First-principles data

crystal & space group & functional & result & expt. \\
\hline
ordered W0.5Mo0.5Se2 & P-6m2, No. 187 & HSE06+D3 & calculated E_gap 1.15 eV & W0.5Mo0.5Se2 (monolayer, P63/mmc): optical gap 1.65 eV (monolayer, 12 K, photoluminescence) \\
YOBr & R-3m, No. 166 & r2SCAN+rVV10 & E_form -3.25 eV per atom & - \\
Ba4O3(O2) & I4mm & r2SCAN & electronic dielectric constant 3.80; lowest zone-centre optical mode frequency 63 1/cm; highest phonon frequency at Γ with the non-analytical term correction 932 1/cm; average polar-mode frequency ⟨ω⟩ 140 1/cm & - \\
K2NaGaP2 & Ibam, No. 72 & vdW-DF3-opt2 & E_form -0.50 eV per atom & - \\
K2AgSbBr6 & Fm-3m, No. 225 & r2SCAN+rVV10, averaged at 300 K & ⟨m_h*⟩ 0.34 mₑ & - \\
perovskite SrHfS3 & - & HSE06 & calculated smallest valence-to-conduction band separation at the same k-point 1.51 eV & - \\
Rb2PtSe2 & Immm, No. 71 & r2SCAN, of the electrons alone, at long wavelengths & birefringence Δn 0.883; refractive index n 2.328 & - \\
NiPtCuGa & P4/nmm, No. 129 & r2SCAN & D_calc 12.71 g/cc; energy above the lowest-energy combination of other phases 22 meV per atom; cohesive energy (E_coh) 4.64 eV per atom; density of states at the Fermi level 0.32 per eV per atom & - \\